Within GFN1-xTB (tight binding), monoclinic ordered Ge0.5Si2.5N4 (space group Pm) ([100] axis strained by +2%, remaining dimensions unchanged) is found to have a hole mass (harmonic mean over directions) of 1.872 m_e, an energy relative to the unstrained cell of 4.058 meV/atom and a uniaxial stress, positive in tension of 5.587 GPa.
Within GW (G0W0 from PBE), monoclinic In2GaYN4 (space group Pm) is found to have a calculated band gap of 1.2 eV.
Within PBEsol, GeSiO4 (space group I41md) is found to have a calculated smallest direct gap of 3.300 eV.
Y2SiWO8 (space group I-4) was studied in MACE-MPA-0 (machine-learned potential), where its volume equals 12 Å³ per atom.
Within PBEsol, Y2ScInN4 (space group P2/m) is found to have an electron effective mass of 0.26 electron masses.
Within HSE06@PBE, cubic perovskite MgSnO3 is found to have a calculated band gap of 2.4 eV. Experimentally, MgSnO3 (phase not stated) has an optical gap of 3.38 eV (film, direct allowed, spray-deposited from 1:1 Mg:Sn solution, annealed at 500 C, Tauc plot).
Within PBE, Li3CuO3 (space group P42/mnm) (-1.5% biaxial strain in the (001) plane) is found to have an energy relative to the unstrained cell of 2.057 meV/atom and a mean in-plane stress, positive in tension of -1.902 GPa.
Within rSCAN, hexagonal RuAs (space group P63/mmc) (remark: doubtful: it includes the strain energy of another functional's geometry) is found to have an energy relative to the Pnma structure of 134.2 meV/atom.
Within PBEsol, rhombohedral V4ZrN5 (space group R-3m) is found to have a density of 6.674 g/cm³, a mean distance to the nearest neighbour of 2.061 Å, a lattice constant a of 2.960 Å, a lattice constant c of 35.90 Å and a mean distance from the V site to its 6 nearest neighbours of 2.055 Å.
orthorhombic HfWO5 (space group Pmn21) (-2% (010) biaxial strain) was studied in PBE, where its lattice constant a equals 3.784 Å, its lattice constant b equals 3.986 Å, its lattice constant c equals 13.08 Å, its density equals 7.447 g/cm³, its mean distance to the nearest neighbour equals 1.890 Å and its shortest distance from Hf to its first shell of neighbours equals 1.990 Å.
Within PBEsol, trigonal ordered Ga0.875Al0.125P (space group P3m1) (-1% (0001) biaxial strain) is found to have a lattice constant a of 3.797 Å, a lattice constant c of 25.38 Å, a density of 3.999 g/cm³, a mean distance to the nearest neighbour of 2.338 Å, a shortest distance from P to its first shell of neighbours of 2.337 Å and a longest distance from P to its first shell of neighbours of 2.372 Å.
trigonal Hf2TiS6 (space group P-3m1) was studied in PBE+D3(BJ), where its calculated smallest direct gap equals 0.410 eV.
Within r2SCAN, tetragonal LaNbO4 (space group P-4m2) is found to have a volume of 13 Å³ per atom. Measurements on LaNbO4 (C2/c) find a volume of 13.85 Å³/atom (diffraction).
Within LDA, trigonal ordered Mg0.25Cd0.25Zn0.5O (space group P3m1) (P3m1 ordering, 30% unlike pairs) is found to have a volume of 13 Å³ per atom.
Within HSE06, trigonal ScCu2InO4 (space group P-3m1) (uniaxial strain ε = -1% along [1-100]) is found to have a calculated smallest direct gap of 2.889 eV.
Within WC, tetragonal ordered Cd0.5Hg0.5Se (space group P-4m2) (-1% (001) biaxial strain) is found to have an energy relative to the unstrained cell of 0.596 meV/atom and a mean in-plane stress, positive in tension of -0.350 GPa.